Calculated properties

Within LAK, Mn_Cu in NiCu3 (Pm-3m) (16.7% Mn) is found to have an average DOS within approximately ±0.4 eV of the Fermi level of 0.382 states/eV per atom, a spin polarisation near the Fermi level of -21.30 %, a net μ_spin per cell of 4.741 μB and a max. atomic spin moment ms of 3.927 μB.
rock-salt titanium nitride (Fm-3m) was studied in PBE, where its V/N equals 9.6 Å^3/atom. As measured, it has a volume of 9.49 Å³/atom (diffraction).
An ultrathin sheet of Sn3MgO4 was studied in r2SCAN, where its heat of formation equals -1.62 eV/atom.
Cu substituting for Mg (4-fold site) in inverse spinel Mg2SnO4 (Imma) (1 in 8) was studied in LDA, where its net μ_spin per cell equals 1 μB and its max. atomic spin moment ms equals 0.608 μB.
A slab model of the (10-10) surface of cadmium selenide (about 8 Å thick, with Te for the outermost Se) was studied in PBE, where its ionisation energy equals 5.10 eV.
The (100) surface of rutile SnO2 (P42/mnm) (9.5 Å film) was studied in r2SCAN (remark: doubtful: it includes the strain energy of another functional's geometry), where its surface formation energy equals 1.48 J m-2.
Within PBE, Al3NiPtTi (Amm2) (remark: doubtful: it includes the strain energy of another functional's geometry) is found to have a heat of formation of -0.63 eV/atom.
Within SCAN, WNiPbSrO6 (F-43m) is found to have a harmonic mean of the directional hole effective masses of 0.678 m₀ and a max. atomic spin moment ms of 1.698 μB.
Within MACE-MPA-0 (machine-learned potential), the (11-20) surface of Sb2InP3 (P-6m2) (7.0 Å film) is found to have a surface formation energy of 0.05 J m-2.
A (100)-oriented surface of Mo2WNa3O6 (C2/m) (10.1 Å film) was studied in r²SCAN+D3(BJ)-ATM, where its work function Φ equals 3.15 eV.
Ta substituting for Th in ThSc3As4 (Pm-3m) (1 in 4) was studied in PET-OMat-S (machine-learned potential), where its substitutional energy equals 1.48 eV.
Within PBE+D3(BJ), TaHfS2Te2 (P2/m) is found to have an a of 6.194 Å, a length of lattice vector b of 3.541 Å, a lattice constant c of 6.420 Å, a theoretical density of 8.037 g cm⁻³, an average nearest-neighbor distance of 2.598 Å and a conventional unit cell angle β of 95.12 degrees.
An ultrathin sheet of GaInSSe (R3m) (2 layers) was studied in PBE+D3(BJ), where its ionisation energy equals 5.84 eV.
A (100)-oriented surface of ZrHfSe4 (I-4m2) (7.9 Å film) was studied in HSE06, where its calculated bandgap equals 1.09 eV.
CuNiFe (P3m1) was studied in PBEsol, where its average DOS within approximately ±0.2 eV of the Fermi level equals 0.741 states/eV per atom, its Fermi-surface average of vF equals 3.628 10⁵ m/s, its spin polarisation near the Fermi level equals -42.55 % and its max. atomic spin moment ms equals 2.406 μB.
Ca4Se3SO12 (Pm) was studied in r2SCAN, where its calculated bandgap equals 4.28 eV.
corundum-type gallium(III) oxide was studied in PBEsol+D3(BJ), where its calculated bandgap equals 2.57 eV. Measurements on Ga2O3 (R-3c) find a band gap of 5.1 eV (α, corundum).
A (11-20)-oriented surface of CuPt-ordered Ga2PAs (8.0 Å film) was studied in WC+SOC, where its ionisation energy equals 5.18 eV.
Within PBEsol, NiAs-type titanium arsenide (P63/mmc) is found to have an average DOS within approximately ±0.4 eV of the Fermi level of 0.739 states/eV per atom.
Within PBE, a (110)-oriented surface of CuFe (P4/mmm) (8.7 Å film) is found to have a surface formation energy of 2.07 J m-2.
Within vdW-DF-cx, a (110)-oriented surface of BaLi4P2 (I41/amd) (8.2 Å film) is found to have a calculated min. direct gap of 0.232 eV.
An ultrathin sheet of alpha-magnesium chloride (2 layers) was studied in LDA, where its ionisation energy equals 8.37 eV.
A (11-20)-oriented surface of SiGe (R-3m) (6.0 Å film, hydrogen-capped) was studied in PBEsol, where its electron affinity χ equals 3.38 eV.
A sheet of MoSeTe (R3m) (2 layers) was studied in LDA, where its calculated min. direct gap equals 0.945 eV.